DFT results

Q: What does HSE06@PBE give for GaLaSrO4 in I4mm, tetragonal?
A: The theoretical smallest direct gap is 5.469 eV.

Q: What does BLYP give for Ga4AlN5 in R-3m?
A: The theoretical smallest direct gap is 0.818 eV.
In experiments on Al0.2Ga0.8N (alloy, wurtzite, P63mc), the band gap is 3.88 eV (film, 295 K, optical transmission).

Q: What does HSE give for H2CdO2 in P3m1, trigonal?
A: The theoretical smallest direct gap is 3.474 eV.

Task: estimate the HSE06@PBE result for a 2D slab of GaAlIn4S6.
Answer: theoretical smallest direct gap 3.108 eV

Task: estimate the PW91 result for KSbO3 in Fd-3m, cubic.
Answer: theoretical smallest direct gap 1.823 eV

Task: estimate the GGA-PBEsol result for Si in C2/m, monoclinic (+3.6% uniaxial strain along [100], other dimensions held).
Answer: theoretical smallest direct gap 0.531 eV
Measurements on unstrained Si (diamond, Fd-3m) find a smallest direct gap of 3.4 eV (approximate).

Task: estimate the GW (G0W0 from PBE) result for Na3SbSeS3 in R3m, rhombohedral (-2.25% biaxial strain in the (0001) plane).
Answer: theoretical smallest direct gap 3.192 eV

Q: What does GW (G0W0 from PBE) give for TiSiO4 in Cmmm, orthorhombic?
A: The theoretical smallest direct gap is 2.704 eV.

Q: What does HSE06@PBE give for m-HfO2?
A: The theoretical smallest direct gap is 6.000 eV.
Experiment gives HfO2 (P21/c) a smallest direct gap of 5.61 eV (monoclinic, powder, 300 K, diffuse reflectance).

Q: What does PBE0 give for cubic ZrPbO3?
A: The theoretical smallest direct gap is 4.156 eV.

Q: What does optB86b-vdW give for cubic AlLaO3 (-1% biaxial strain in the (001) plane)?
A: The theoretical smallest direct gap is 3.544 eV.
Experiment gives unstrained AlLaO3 (R-3c) a band gap of 5.6 eV (single crystal, optical measurement).

Task: estimate the GGA-PBEsol result for Ga2InP3 in I-4m2, tetragonal (on the lattice of InGa2As3).
Answer: theoretical smallest direct gap 0.399 eV

Q: What does optB88-vdW give for SnHfSr2O6 in C2/m, monoclinic (at 4.5 GPa)?
A: The theoretical smallest direct gap is 4.178 eV.

Q: What does GW (G0W0 from PBE) give for BAlNP in R3m (+1% biaxial strain in the (0001) plane)?
A: The theoretical smallest direct gap is 2.722 eV.

Q: What does HSE give for YIn5N6 in P31m, trigonal?
A: The theoretical smallest direct gap is 1.430 eV.

Task: estimate the GGA-PBE result for Ga2InN3 in Cmc21, orthorhombic.
Answer: theoretical smallest direct gap 1.095 eV